Simulation summary

With WC, we obtain for tetragonal TiMoCo3Pt3 [No. 115] (remark: doubtful: it includes the strain energy of another functional's geometry) an E_f of -0.32 eV/atom.
With r2SCAN meta-GGA, we obtain for trigonal MoCo3Si5 [No. 156] an E_f of -0.36 eV/atom.
Calculations on PtAl2 [I4/mmm] with r2SCAN meta-GGA yield an E_f of -0.76 eV/atom. In experiments on PtAl2 (Fm-3m), the formation enthalpy is -252 kJ/mol (quoted from the de Boer and Pretorius compilations).
Calculations on cubic MoMg6 [No. 225] with HSE06 hybrid DFT yield an E_f of 0.26 eV/atom.
Calculations on orthorhombic LiTiNO [No. 59] with DFT (PBEsol) yield an E_f of -2.15 eV/atom.
Calculations on orthorhombic CuHg2GaS4 [No. 39] with r2SCAN meta-GGA yield an E_f of -0.45 eV/atom.
With r2SCAN meta-GGA, we obtain for Nb2VCr2N5 [R3m] (remark: doubtful: it includes the strain energy of another functional's geometry) an E_f of -0.95 eV/atom.
With PET-OMAD-S (machine-learned potential), we obtain for orthorhombic Pb4SSeTe2 [No. 69] an E_f of -0.43 eV/atom.
With DFT-LDA, we obtain for tetragonal TiLiAu [No. 107] (remark: not the ground state; doubtful: it includes the strain energy of another functional's geometry) an E_f of -0.22 eV/atom.
With r²SCAN+rVV10, we obtain for cubic Fe7Cu [No. 225] an E_f of 0.11 eV/atom.
With optB88-vdW, we obtain for trigonal CsCaSbCl6 [No. 149] an E_f of -1.89 eV/atom.
Calculations on orthorhombic Hf3Fe [No. 62] with MACE-MPA-0 (machine-learned potential) yield an E_f of -0.14 eV/atom.
Calculations on cubic WPd12 [No. 204] with PET-OMat-S (machine-learned potential) yield an E_f of -0.04 eV/atom.
With WC, we obtain for trigonal K2AgCoCl6 [No. 164] (remark: doubtful: it includes the strain energy of another functional's geometry) an E_f of -1.16 eV/atom.
Calculations on InGaSSe [P3m1] with rev-vdW-DF2 yield an E_f of -0.54 eV/atom.
Calculations on hexagonal YPt2Sb [No. 194] with DFT (PBEsol) yield an E_f of -0.96 eV/atom.
Calculations on orthorhombic IrPtNi2Si5 [No. 44] with DFT-LDA (remark: doubtful: it includes the strain energy of another functional's geometry) yield an E_f of -0.43 eV/atom.
With SevenNet-0 (machine-learned potential), we obtain for tetragonal BaLi4GeSi2 [No. 123] (remark: doubtful: it relaxed to a cell whose proportions differ from the given one's by over 8%) an E_f of -0.26 eV/atom.
With rev-vdW-DF2, we obtain for orthorhombic TaMo3Te8 [No. 44] an E_f of -0.27 eV/atom.
Calculations on trigonal Hf3Zr2VN6 [No. 156] with SOGGA11 yield an E_f of -1.61 eV/atom.
With DFT (PBEsol), we obtain for tetragonal ErHf2Ga4 [No. 139] (remark: doubtful) an E_f of -0.52 eV/atom.
With PET-MAD-S 1.6 (machine-learned potential), we obtain for rhombohedral Be2Zn5S4Se3 [No. 160] an E_f of -0.95 eV/atom.
Calculations on triclinic C8H5IN2O6 [No. 2] with DFT-LDA (remark: doubtful: it includes the strain energy of another functional's geometry) yield an E_f of -0.34 eV/atom.
With rev-vdW-DF2, we obtain for hexagonal ordered BCl1.5I1.5 [No. 174] an E_f of -0.68 eV/atom.
With DFT (PBEsol), we obtain for rhombohedral TiSi4C5 [No. 160] an E_f of -0.19 eV/atom.
With WC, we obtain for Pb2TeS [P4/mmm] an E_f of -0.46 eV/atom.
Calculations on monoclinic Cs2N2F [No. 12] with MS1 yield an E_f of -1.13 eV/atom.
With DFT (PBEsol), we obtain for hexagonal SrRh6Sn3As [No. 187] an E_f of -0.55 eV/atom.
Calculations on tetragonal ZrInAl2 [No. 123] with r2SCAN meta-GGA yield an E_f of -0.37 eV/atom.
With r2SCAN meta-GGA, we obtain for rhombohedral LiRuBi2O6 [No. 146] (remark: not the ground state; doubtful: it includes the strain energy of another functional's geometry) an E_f of -1.42 eV/atom.
With PET-MAD-S 1.6+D3(BJ) (machine-learned potential), we obtain for C6F4S4 [P21/c] an E_f of -0.35 eV/atom.
Calculations on monoclinic Li3NpS4 [No. 15] with DFT-LDA (remark: doubtful: it includes the strain energy of another functional's geometry) yield an E_f of -1.31 eV/atom.